At the HSE06 level, CsYHgSe3 in Cmcm, No. 63 shows a lattice constant a of 4.274 Å, a lattice constant b of 16.272 Å and a lattice constant c of 11.121 Å. In the lab, it shows a = 4.223, b = 15.839, c = 10.997 Å (153 K, diffraction, on the paper's own axes).
At the r2SCAN+rVV10 level, clinopyroxene LiCrGe2O6 in P21/c, No. 14 shows an isotropic shear modulus of 64.4 GPa, an isotropic Young's modulus of 163 GPa, an isotropic Poisson's ratio of 0.265, an elastic constant C11 of 210 GPa, an elastic constant C12 of 89.1 GPa and an elastic constant C13 of 75.2 GPa.
According to BLYP, CrB-type niobium monoboride has an energy of formation of -0.65 eV/atom.
At the HSE06+D3 level, L10 TiRh shows an energy of formation of -0.93 eV/atom. In experiments on TiRh (phase not stated), the formation enthalpy is -143 kJ/mol (calorimetry at 1400 K, high-temperature mixing calorimetry).
At the r2SCAN+rVV10 level, K3Cr2P3S12 in P21/c shows a volume of 25.7 Å³/atom. When it is measured, the volume is 26.15 Å³/atom (diffraction).
According to r2SCAN+D3, pyrophanite (MnTiO3) in R-3 (remark: D3 may have made this false) has a lattice constant a of 5.136 Å and a lattice constant c of 14.277 Å. Experimentally, it has a = 5.155, c = 14.18 Å (pyrophanite, ilmenite type, 298 K, X-ray diffraction).
At the r²SCAN level, lithium fluoride (LiF) shows an energy of formation of -3.17 eV/atom. In experiments on it, the formation enthalpy is -616 kJ/mol (298 K).
At the r2SCAN+D3 level, NdPO4 in P21/c shows a volume of 12.2 Å³/atom. Experiment gives it a volume of 12.14 Å³/atom (diffraction).
At the PBE0 level, Ag2MoO4 in Fd-3m (on the r2SCAN structure) shows a calculated least direct gap of 4.33 eV. Experimentally, it has an optical gap of 3.38 eV (the highest of five samples, the lowest being 3.30 eV, at an unstated temperature, by diffuse reflectance, on a powder).
At the PBE+U level, cobalt(II) tantalate (CoTa2O6) in P42/mnm, No. 136 shows a calculated band gap of 2.92 eV. When CoTa2O6 (P42/mnm) is measured, the optical gap is 3.22 eV (taking the gap as direct, at an unstated temperature, by diffuse reflectance, on a powder).
According to HSE06, KYbSiS4 in P21 (on the r2SCAN structure) has a calculated least direct gap of 2.03 eV.
At the revTPSS level, zirconium dodecaboride (ZrB12) in Fm-3m, No. 225 shows a bulk modulus of 241 GPa. In the lab, ZrB12 (Fm-3m) shows a bulk modulus of 234 GPa (from elastic constants measured at low temperature).
At the B3LYP level, EuIG garnet shows a bulk modulus of 150 GPa. Experiment gives it a bulk modulus of 155 GPa (garnet, single crystal, 298 K, from single-crystal stiffnesses).
At the r2SCAN+rVV10 level, Pd2HfGa in Fm-3m shows a volume of 16.0 Å³/atom.
According to MACE-MPA-0 (a learned potential that was trained on PBE), at its own relaxed structure and not DFT's, calcium dicarbide (CaC2) in I4/mmm, No. 139 has an energy of formation of 0.02 eV/atom. When CaC2 (I4/mmm) is measured, the formation enthalpy is -59.8 kJ/mol, or -0.207 eV/atom (C11, 298 K).
At the HSE06+D3 level, Ba2YInTe5 in Cmc21, No. 36 shows an energy of formation of -1.56 eV/atom.